formula; space group; measured; method; V/N [Å^3/atom]
NiGeO3; R-3; -; PBEsol; 9.6
trilithium vanadate; P2/c; Li3VO4 (Pmn21): volume 10.65 Å³/atom (diffraction); PBEsol; 8.3
samarium thallium selenide (SmTlSe2); R-3m; -; PBEsol+U; 28.6
barium magnesium silicide (BaMgSi); Pnma; BaMgSi (P4/nmm): volume 27.88 Å³/atom (diffraction); MACE-MPA-0 (machine-learned potential); 28.1
Bi4TeSe5; Cm; -; r2SCAN+D3(BJ); 30.4
lead zirconium oxide (Pb2Zr3O8); C2/m; -; MACE-MPA-0 (machine-learned potential); 16.5
monoclinic dicopper tin trisulfide; -; volume 20.06 Å³/atom (293 K, diffraction); SevenNet-0 (machine-learned potential); 20.4
titanium molybdenum silicide (Ti2Mo3Si3); Ibam; -; r2SCAN; 14.5
calcium lutetium oxide (CaLu2O4); Cmcm; CaLu2O4 (Pnma): volume 13.29 Å³/atom (diffraction); MACE-MPA-0 (machine-learned potential); 13.4
Ce4TeSe3F4; I4mm; -; SevenNet-0 (machine-learned potential); 20.9
scandium indium gallium nitride (ScIn3GaN5); R3m; -; r2SCAN+rVV10; 14.4
pseudobrookite-type Sc2TiO5; -; -; SevenNet-0 (machine-learned potential); 12.8
indium telluride (In3Te2); R-3m; -; PBEsol; 29.7
Ta-Pt compound TaPt; P4/nmm; -; MACE-MPA-0 (machine-learned potential); 16.7
Mg4NbRh5; P4/mmm; -; PBEsol; 14.9
ZrTiNb2Ni4Si8; I4mm; -; SevenNet-l3i5 (machine-learned potential); 14.1